Simulation summary

Bi3O5 [No. 2], Sn incorporated on the Bi sublattice (site 1 of 4), 1 of 12 replaced; HSE06 hybrid DFT; computed widest gap in the density of states around EF: 1.031 eV; computed energy of the lowest unoccupied state relative to the highest occupied state: 0.996 eV; total magnetic moment per cell: 1 Bohr magnetons; largest single-site spin moment (m_max): 0.210 Bohr magnetons
In3GaAl2As5P [No. 8]; HSE06 hybrid DFT; avg. distance from As to its 4 NNs: 2.541 Å; avg. distance from P to its 4 NNs: 2.499 Å
chalcopyrite cadmium germanium diarsenide [No. 122]; r2SCAN meta-GGA; c44: 41.83 GPa; Poisson's ratio (Voigt–Reuss–Hill average): 0.285; isotropic aggregate VP: 4.320 km s⁻¹; shear sound speed (polycrystalline): 2.370 km s⁻¹; Debye temperature ΘD from the average sound velocity: 267.9 K [experimental value: C44 42.1 GPa (chalcopyrite, single crystal, 290 K, ultrasonic wave velocity), Poisson's ratio 0.315, longitudinal speed of sound 3.78 km/s, Debye temperature 257 K (chalcopyrite, 4.2 K, from elastic constants)]
LaAuGe, (11-20) film, film thickness ~9 Å, plane indexed on the ordered lattice, Cd replacing the outermost Au atoms; HISS; electron work function: 4.18 eV
Hf2CSn [No. 166], vanadium incorporated on the Hf sublattice, 1 of 14 replaced; GGA-PBEsol; density of electronic states g(E) within roughly 0.4 eV on either side of the Fermi level: 0.503 states/eV per atom
Au4AgZn2Al [R-3m], neutral Au-on-Ag antisite, 32-atom cell, from the pure elements; PET-OMat-S (machine-learned potential); formation energy E_f: 0.05 eV
SrAg2In5, (010) film, slab thickness of about 12 Å, surface indexed in the ordered cell; N12; electron work function: 3.66 eV
RbAu2PSe4 [No. 23]; r2SCAN meta-GGA; computed bandgap: 1.43 eV
CrCo7 [No. 225], Mo incorporated on the Cr sublattice, 1 of 4 replaced; SevenNet-l3i5 (machine-learned potential); energy of substitution: 0.18 eV
SrMg2Pt(001) [No. 63], film 4.1 angstroms in thickness; HSE06 hybrid DFT; density of electronic states g(E) within roughly 0.2 eV on either side of the Fermi level: 0.411 states/eV per atom
Ti3Si2 [No. 127], neutral interstitial O, supercell of 30 atoms; GGA-PBEsol; density of electronic states g(E) within roughly 0.4 eV on either side of the Fermi level: 0.614 states/eV per atom
L12 AuCu3 [No. 221], Al incorporated on the Cu sublattice, 1 of 24 replaced; r2SCAN meta-GGA (remark: doubtful); density of electronic states g(E) within roughly 0.4 eV on either side of the Fermi level: 0.292 states/eV per atom
Lu2Ge2O7 [C2/m], (110) surface, 10.7 Å film; HLE16; computed direct band gap: 4.854 eV
ordered In0.125Al0.875P0.375As0.625 [No. 8], neutral As-site vacancy (site 3 of 5), 48-atom supercell, referenced to the pure elements; r2SCAN meta-GGA; formation energy E_f: 4.63 eV
ordered Al0.6Ga0.4P [No. 44]; GGA-PBEsol; incompressibility: 86 GPa
Ba3Ru2O7 [No. 139]; PBEsol+DMFT; maximum dynamically screened moment of a d shell in the paramagnetic state: 1.236 Bohr magnetons; largest instantaneous d-electron local moment: 1.851 Bohr magnetons
VHfNbC3 [P3m1], (11-20) surface, 7.8 Å film; HSE12s; computed bandgap: 0.00 eV
Hf3RhCo2 [Cmmm], (100) surface, 4.5 Å film; GGA-PBEsol; electron work function: 3.86 eV
BaSn2O3 [No. 29]; r2SCAN meta-GGA; lattice constant a: 9.653 Å; unit-cell parameter b: 8.748 Å; cell parameter along the c axis: 5.798 Å
GdNbO4 [C2/c], N substituting for O (3-fold site), 1 in 16; r2SCAN meta-GGA; largest single-site spin moment (m_max): 6.752 Bohr magnetons
Ba2AgGa3 [Fmmm]; BEEF-vdW; density of electronic states g(E) within roughly 0.4 eV on either side of the Fermi level: 0.713 states/eV per atom
Fe2CoNi(11-20) [No. 160], film 7.4 angstroms in thickness; HISS; computed bandgap: 0.00 eV
Ti2Si [No. 140]; DFT-LDA; density of electronic states g(E) within roughly 0.4 eV on either side of the Fermi level: 0.707 states/eV per atom
Sn2PtS4Se2, neutral Se-site vacancy (next to 1 Pt and 2 Sn) in a sheet, supercell of 27 atoms; HSE12; computed widest gap in the density of states around EF: 2.033 eV; computed energy of the lowest unoccupied state relative to the highest occupied state: 2.033 eV
Ag2Al(010) [No. 8], film 5.8 angstroms in thickness; r2SCAN meta-GGA; surface energy σ: 1.00 J/m²
Mg2RhSi [No. 194]; PBEsol+DMFT; maximum dynamically screened moment of a d shell in the paramagnetic state: 0.033 Bohr magnetons; largest instantaneous d-electron local moment: 1.040 Bohr magnetons; quasiparticle mass enhancement: 1.026
FeCo3Pt4 [I4/mmm], neutral Pt vacancy, 32-atom cell; r2SCAN meta-GGA; average outward movement of the atoms coordinating the defect site: -0.059 Å; largest displacement magnitude among host-lattice atoms: 0.071 Å
ZrVO4 [No. 12], neutral Zr-site vacancy, 36-atom supercell, referenced to the pure elements; r2SCAN meta-GGA (remark: doubtful: two programs disagree under PBEsol); formation energy E_f: 8.91 eV
ordered TiTa0.5Nb0.5O4(010) [No. 71], film 9.9 angstroms in thickness; HSE06 hybrid DFT; total magnetic moment per atom: 0.17 μB per atom
AgAl [No. 227]; r2SCAN meta-GGA; lattice constant a: 8.077 Å
Ti2Cr2C3(001) [No. 12], film 9.6 angstroms in thickness; DFT-LDA; density of electronic states g(E) within roughly 0.2 eV on either side of the Fermi level: 0.953 states/eV per atom; largest single-site spin moment (m_max): 0.000 Bohr magnetons
AuCu5 [No. 189], neutral Cu-site vacancy (next to 2 Au and 10 Cu), supercell of 36 atoms; optB88-vdW; density of electronic states g(E) within roughly 0.4 eV on either side of the Fermi level: 0.299 states/eV per atom